{"formula": "Sn₂GeSiO₈", "sg": "P2/m", "xc": "rigid-ion Morse (force field)", "elastic Debye temperature [K]": 693.3}
{"formula": "rock-salt TaC", "sg": "Fm-3m", "xc": "DFT-PBEsol", "energy of formation [eV/atom]": -0.7, "experiment": "formation enthalpy = -34.6 kcal/mol (298 K)"}
{"formula": "hexagonal tungstia", "sg": "P6/mmm", "xc": "B3LYP", "calculated band gap [eV]": 2.1, "experiment": "WO3 (hexagonal, P6/mmm): band gap = 2.74 eV (nanostructure, UV-vis diffuse reflectance)"}
{"formula": "CdMnBr₂Cl₂", "case": "freestanding sheet", "xc": "rSCAN", "ionization energy [eV]": 6.7}